First-principles data

compound  space group  system  method  remark  result  lab value
ScZrV2As2  I4mm  -  r2SCAN meta-GGA  -  lowest zone-center optical phonon frequency (negative if imaginary) 136.2 1/cm  -
Cd3Zn3S2Te4  Cm  under biaxial strain of +0.5% in the (001) plane  r2SCAN meta-GGA  without LO-TO splitting  highest phonon wavenumber at q = 0 (without LO–TO splitting) 274 1/cm  -
Ga2AlSb3  Pmm2  -  r2SCAN meta-GGA  -  calculated smallest valence-to-conduction band gap at the same k-point 0.782 eV  -
La2Au3Ga  Pmm2  -  DFT (PBEsol)  -  calculated VBM–CBM gap 0.00 eV  -
TaNi5  F-43m  +2.4% uniaxial strain along [111], other dimensions held  PET-MAD-S 1.6 (machine-learned potential)  -  lowest zone-center optical phonon frequency (negative if imaginary) 95.17 1/cm  -
Pt3Cu  P4/mmm  constrained to the Au3Cu lattice  TPSS  -  density of states within about 0.2 eV of the Fermi energy 1.679 states/eV per atom; average Fermi velocity 2.701 10⁵ m/s  -
SrMgZn5  I-4m2  -  HSE06 hybrid DFT  doubtful: it includes the strain energy of another functional's geometry  formation energy per atom -0.15 eV per atom  -
α-rubidium azide  -  -  DFT-LDA  -  volume 16.7 Å³/atom  -
Ti2S2SeTe  P3m1  -  BEEF-vdW  -  bulk modulus K 19 GPa  -
SrHgSi  P6_3/mmc  +2.4% uniaxial deformation along [0001]  DFT (PBEsol)  doubtful: the k-mesh, or the interpolation on it, may be too coarse; without LO-TO splitting  highest phonon wavenumber at q = 0 (without LO–TO splitting) 268 1/cm  -
CoNi2Ga  P4/mmm  -  r2SCAN meta-GGA  -  density of states within about 0.2 eV of the Fermi energy 0.586 states/eV per atom; average Fermi velocity 2.855 10⁵ m/s; spin polarization near E_F -62.61 %; largest atomic spin magnetic moment 1.790 μ_B  -
YPd2In  Fm-3m  -  HSE06 hybrid DFT  -  density of states within about 0.2 eV of the Fermi energy 0.414 states/eV per atom; average Fermi velocity 8.530 10⁵ m/s  -
PdAuAg  I4mm  -  DFT (PBEsol)  -  volume 16.0 Å³/atom  -
RbBrF2  R-3m  -2.25% biaxial strain in the (0001) plane  PBEsol+D3(BJ)  -  elastic strain energy 1.838 meV/atom; ⟨σ_∥⟩ (tension positive) -0.391 GPa  -
LaHfNbO6  P-31c  under biaxial strain of +1% in the (0001) plane  r²SCAN+D3(BJ)-ATM  without LO-TO splitting  highest phonon wavenumber at q = 0 (without LO–TO splitting) 715 1/cm  -
MgZn4S3Te2  Imm2  +2% uniaxial deformation along [100]  DFT (PBEsol)  -  elastic strain energy 2.073 meV/atom; axial stress under uniaxial loading (tensile positive) 1.416 GPa  -
Cu2CdSiSTe2Se  Cm  applied [100]–[010] shear of +1.2%  PET-OMAD-S (machine-learned potential)  without LO-TO splitting  highest phonon wavenumber at q = 0 (without LO–TO splitting) 428 1/cm  -
InGaAl4P2As4  Cm  -  r2SCAN meta-GGA  without LO-TO splitting  highest phonon wavenumber at q = 0 (without LO–TO splitting) 434 1/cm  -
Rb2InBiI6  R3  pressurized to 1 GPa  HSE06 hybrid DFT  -  calculated smallest valence-to-conduction band gap at the same k-point 1.310 eV  -
MgBeGe2As4  I-4  -  DFT (PBEsol)  doubtful  average ε_∞ 13.52; n_∞ (orientational average) 3.676  -
ZrTiTe4Br4  C2  -  r²SCAN+D3(BJ)  -  volumetric mass density 5.381 g/cm3; nearest-neighbor distance averaged over all atoms 2.652 Å; unit-cell edge length a 6.916 Å; b 12.81 Å; cell length c 7.450 Å; conventional unit-cell parameter β 115.0 °  -
Sr2SCl2  R-3m  -  DFT-LDA  -  electron effective mass m* 0.60 mₑ  -
epsilon-bismuth trioxide  -  under biaxial strain of -3% in the (100) plane  r2SCAN meta-GGA  doubtful: two programs disagree under PBEsol  unit-cell edge length a 5.307 Å  Bi2O3 (Pccn): a = 4.955, b = 12.73, c = 5.585 Å (293 K, diffraction, on the paper's own axes)
TaSi  Pnma  +1% uniaxial deformation along [001]  HSE06 hybrid DFT  -  calculated VBM–CBM gap 0.00 eV  -